SrLaAg2Sb2 (space group P-3m1) by LDA (remark: doubtful: it includes the strain energy of another functional's geometry) -> E_f -0.75 eV/atom
RbBaHgBi (space group F-43m) by r2SCAN (remark: without LO-TO splitting) -> top zone-centre optical mode 88 cm-1
β-SrBr2 (space group Fm-3m) by r2SCAN -> softest optical mode frequency at q = 0 (negative if unstable) 104.8 cm-1, κ_l,avg (300 K) 1.518 W/(m K), mean phonon thermal conductivity κ_ph at 300 K, excluding phonon-isotope scattering 1.520 W/(m K)
Sc3NiCu2 (space group Cmmm), -1.5% biaxial strain in the (001) plane by r2SCAN+rVV10 -> volume 16.1 A^3/atom
MgO (space group P42/mnm), -1.5% uniaxial strain along [110] by PET-OMAD-S (machine-learned potential) -> volume 12.4 A^3/atom [experiment: unstrained MgO (Fm-3m): volume 9.34 Å³/atom (300 K, diffraction)]
MgZr3Au2NiAl2 (space group Amm2) by PET-OMat-S (machine-learned potential) -> volume 18.3 A^3/atom
In4GaPAs4 (space group R3m), +4.5% biaxial strain in the (0001) plane by PET-OMat-S (machine-learned potential) -> volume 29.7 A^3/atom
BaCdTe2 (space group I-4m2) by r2SCAN -> volume 36.3 A^3/atom
LiHfRhGe (space group F-43m) by PBEsol -> bulk elastic modulus 153 GPa
La2PtCuGe2 (space group P-6m2) by HSE06 (remark: without LO-TO splitting) -> top zone-centre optical mode 222 cm-1
Ti4RuPd (space group P4/mmm) by HISS -> volume 15.3 A^3/atom
AgNCO (space group Cmcm), +1.6% biaxial strain in the (010) plane by LDA (remark: doubtful: it relaxed to a cell whose proportions differ from the given one's by over 8%) -> calculated band-gap energy 1.85 eV [experiment: unstrained AgNCO (Cmcm): optical gap 4.0 eV (optical)]
Cs2SrZn2Se3S (space group Cm) by HSE06 -> unit-cell edge length a 16.38 Å, b lattice parameter 4.260 Å, c 8.560 Å, D_calc 4.470 g/cm³, mean distance to the closest neighbouring atom 2.764 Å, conventional-cell β 110.4 degrees
Hg6S2SeTe3 (space group P3m1) by PBEsol -> bulk elastic modulus 47 GPa
PdNiGe (space group P4/nmm), +1.5% uniaxial strain along [110] by rev-vdW-DF2 (remark: without LO-TO splitting) -> top zone-centre optical mode 284 cm-1
KSeAsS (space group Cc) by MACE-MPA-0 (machine-learned potential) -> shear modulus (VRH average) 3.97 GPa, modulus of elasticity (Hill average) 10.54 GPa, Poisson's ratio (Voigt–Reuss–Hill average) 0.327, longitudinal wave speed c_L in a polycrystal 2.364 km s⁻¹, polycrystalline shear wave velocity 1.198 km s⁻¹, θ_D from elastic constants 123.7 K
ZnSiO3 (space group R32) by PBEsol (remark: doubtful) -> hole conductivity effective mass (directional harmonic mean) 1.278 m_0
Ni2CuMg3 (space group P-3m1) by PBEsol -> density of states within about 0.2 eV of the Fermi energy 0.480 states/eV per atom, shear modulus (VRH average) 35.78 GPa, modulus of elasticity (Hill average) 94.81 GPa, elastic tensor component C11 168.3 GPa, elastic tensor component C12 63.07 GPa, elastic tensor component C13 40.22 GPa
NiPt (space group R-3m) by EAM (force field) -> volume 12.7 A^3/atom
Ca2GeP2 (space group Cmc21) by r2SCAN -> E_f -0.94 eV/atom
ScGe2NbO8 (space group I-4) by PBEsol -> volume 10.0 A^3/atom
NbW3Al4 (space group Pm) by r2SCAN+rVV10 -> density of states within about 0.2 eV of the Fermi energy 0.425 states/eV per atom
Rb2PdClF2Br (space group Amm2) by PET-MAD-S 1.6+D3(BJ) (machine-learned potential) -> polycrystalline shear wave velocity 1.706 km s⁻¹, θ_D from elastic constants 194.7 K
LiCuGa2Se4 (space group I-4) by PBEsol (remark: doubtful) -> static dielectric constant 10.9